Ca3CdSn2 (P4/mmm) by DFT (PBEsol) => V/N 27.0 Å³/atom
defect chalcopyrite ZnGa2Se4 by DFT (r2SCAN) => V/N 24.2 Å³/atom
LiHo(CN2)2 (C2/m) by r²SCAN+rVV10 => V/N 12.4 Å³/atom
AgBiTe2 (P-3m1) by r²SCAN+rVV10 => V/N 29.5 Å³/atom
cubic GaMo4S8 by DFT (PBE) => V/N 18.2 Å³/atom [experimental value: volume = 17.77 Å³/atom (diffraction)]
Rb2PbF6 (Fm-3m) by r²SCAN+rVV10 => V/N 18.1 Å³/atom
CsZnGaS3 (P2221) by DFT (r2SCAN) => V/N 24.2 Å³/atom
Ag2WO4 (Fd-3m) by DFT (PBEsol) => V/N 14.2 Å³/atom
La8I7 (P-6m2), non-spin-polarized by DFT (r2SCAN) => V/N 35.2 Å³/atom
LaSe2 (P21/c) by DFT (r2SCAN) => V/N 26.4 Å³/atom
Na2SrTa2O7 (I4/mmm) by DFT (r2SCAN) => V/N 13.3 Å³/atom
Mn2RhPt (P4/mmm) by DFT (PBE) => V/N 14.0 Å³/atom
CoVO4 (I4/mmm) by r²SCAN+U => V/N 10.8 Å³/atom
TiZn2 Laves phase by DFT (r2SCAN) => V/N 14.8 Å³/atom [experimental value: volume = 15.19 Å³/atom (diffraction)]
La4O4Se3 (Amm2) by DFT (PBE) => V/N 21.4 Å³/atom [experimental value: volume = 21.02 Å³/atom (298 K, diffraction)]
SrAg2Si2 (I4/mmm) by DFT (r2SCAN) => V/N 20.2 Å³/atom [experimental value: volume = 20.11 Å³/atom (diffraction)]
Cs2AgTcCl6 (Fm-3m) by r²SCAN+rVV10 => V/N 26.6 Å³/atom
LiSmO2 (Pnma) by DFT (r2SCAN) => V/N 11.9 Å³/atom
Sm3BiN (Pm-3m) by DFT (r2SCAN) => V/N 24.1 Å³/atom
YbSb2O4Cl (Pnc2) by DFT (r2SCAN) => V/N 16.2 Å³/atom
Sc2TcO5 (P1) by DFT (r2SCAN) => V/N 11.9 Å³/atom
BiB2AsO6 (C2) by hybrid DFT (HSE06) => V/N 13.5 Å³/atom
LaIr3Ga2 (P6/mmm) by DFT (r2SCAN) => V/N 17.7 Å³/atom
YHgBr3 (P-3) by r²SCAN+rVV10 => V/N 34.2 Å³/atom
RbCrBr3 (Pm-3m) by r²SCAN+rVV10 => V/N 28.7 Å³/atom
Ca2FeO3 (P-3m1) by r²SCAN+U => V/N 12.4 Å³/atom
RbLi4F5 (I41/amd) by r²SCAN0 => V/N 10.6 Å³/atom
LaFeNi4 (P63/mmc) by DFT (r2SCAN) => V/N 14.4 Å³/atom
ThNbN2 (R-3m) by DFT (r2SCAN) => V/N 13.4 Å³/atom
HfTiO4 (I41/a) by DFT (PBE) => V/N 10.9 Å³/atom
KCo2F6 (F-43m) by hybrid DFT (HSE06) => V/N 13.9 Å³/atom
Ti9Os3Rh4 (Pm-3m) by DFT (r2SCAN) => V/N 14.8 Å³/atom